Pd6CuAs (I4/mmm) by PBEsol -> bulk modulus 190 GPa
Sr2Pd3ZnAl4 (P-4m2) by LDA -> density of states within about 0.4 eV of the Fermi level 0.554 states/eV per atom
Au2SnSb (R-3m) by LDA (remark: doubtful: it includes the strain energy of another functional's geometry) -> formation energy 0.0 eV per atom
Sc3Ni7P4 (C2/m), Mn substituting for Ni (site 2 of 4), 1 in 14 by SevenNet-l3i5 (machine-learned potential) -> substitution energy 0.4 eV
Cs2Ge3Te5 (C2/m), Al substituting for Ge (6-fold site), 1 in 9 by r2SCAN -> calculated gap between filled and empty levels 0.000 eV
ZrCoSi3 (Cmmm) by SG4 -> density of states within about 0.4 eV of the Fermi level 0.329 states/eV per atom
In2Al2PSb3 (P1) by HISS -> calculated widest gap near the Fermi level 1.235 eV, calculated gap between filled and empty levels 1.235 eV
LaSeF (P63/mmc) by HSE06 -> calculated smallest direct gap 2.658 eV; vs measured: band gap 2.81 eV (powder, diffuse reflectance)
InGa2Al2B3P8 (P2) by MS2 -> energy of mixing from Ga3Al2B3P8 and In3Al2B3P8 in the P222 structure 4.979 meV/atom
Heusler MnCo2Ge, substitutional lithium on the germanium site, 1 in 8 by PBEsol+DMFT -> largest lasting moment of a d shell in the paramagnet 3.371 μB, largest instantaneous moment of a d shell 3.559 μB
TaNbCo3Al3 (P4mm), Au substituting for Co (next to 4 Al, 4 Co and 4 Ta), 1 in 12 by HSE06 -> density of states within about 0.4 eV of the Fermi level 0.395 states/eV per atom, spin polarisation near the Fermi level -2.82 %, net spin moment of the cell 18.65 μB, largest spin moment on one atom 2.171 μB
RuPtNi2 (I-4m2) by LDA (remark: doubtful: it includes the strain energy of another functional's geometry) -> formation energy 0.0 eV per atom
YScGe2 (Pmc21), neutral antisite scandium on the yttrium sublattice, 32-atom cell, from the pure elements by r2SCAN -> formation energy 0.2 eV
GaAl6As7 (I-4m2), neutral As vacancy (site 4 of 4), 28-atom cell by SCAN+rVV10 -> calculated widest gap near the Fermi level 0.635 eV, calculated gap between filled and empty levels 0.000 eV
CdZn2Te3 (C2221), substitutional mercury on the zinc site (site 2 of 2), 1 in 8 by rev-vdW-DF2 (remark: doubtful: it includes the strain energy of another functional's geometry) -> substitution energy 0.7 eV
Ni2Cu5 (Immm) by HSE06 -> density of states within about 0.4 eV of the Fermi level 0.321 states/eV per atom